## LaCuSn (P6₃mc)
HSE results
remark: doubtful
E_form: -0.73 eV per atom

## K₄Na₂Li₂Te₃Se (Fmm2)
evGW0@r²SCAN results
calculated VBM–CBM gap: 3.94 eV

## chalcopyrite BeSiAs₂
DFT-LDA results
E_form: -0.21 eV per atom

## Na₃GaP₂O₈ (C2/m)
BLYP results
remark: doubtful: it includes the strain energy of another functional's geometry
E_form: -2.20 eV per atom

## BaAl2O4 (P6322), +0.75% uniaxial strain along [1-100]
r²SCAN results
wavenumber of the lowest-lying optical phonon at the Brillouin zone centre (negative if imaginary): 56.57 cm⁻¹

## Au₂Zn₃ (R-3m)
GGA-PBEsol results
cell volume per atom: 15.2 Å3/atom

## Ba₂TeO (P4/mmm)
r²SCAN results
cell volume per atom: 34.9 Å3/atom
measured: Ba2TeO (P4/nmm): volume = 31.49 Å³/atom (200 K, diffraction)

## BaCaMo₄O₈ (Amm2)
PBEsol+DMFT results
max. long-lived d moment (PM state): 0.723 μB
maximum short-time (τ = 0) d-shell moment: 1.726 μB
quasiparticle mass enhancement factor m*/m_b: 2.756

## Pd₉AgAu₂ (P-3m1)
GGA-PBEsol results
DOS within ~0.4 eV of E_F: 1.240 states/eV per atom
frequency of the highest optical mode at Γ in the computed cell: 216.4 cm⁻¹
alloy formation enthalpy from the Pm-3m parent compounds Pd₃Ag and Pd₃Au: -2.946 meV per atom

## CaCu₂SiS₄ (I-42m), +0.8% axial strain in the [100] direction
r²SCAN results
remark: without LO-TO splitting
top zone-centre optical mode: 516 cm⁻¹

## InGa₂AlP₄ (C2/m)
GFN1-xTB (tight binding) results
wavenumber of the lowest-lying optical phonon at the Brillouin zone centre (negative if imaginary): 72.68 cm⁻¹

## AgCu2PS4 (Pmn21), +1.6% biaxial strain in the (001) plane
PET-OMat-S (machine-learned potential) results
elastic strain energy: 3.639 meV per atom
half-trace of the in-plane stress tensor (compression negative): 1.908 GPa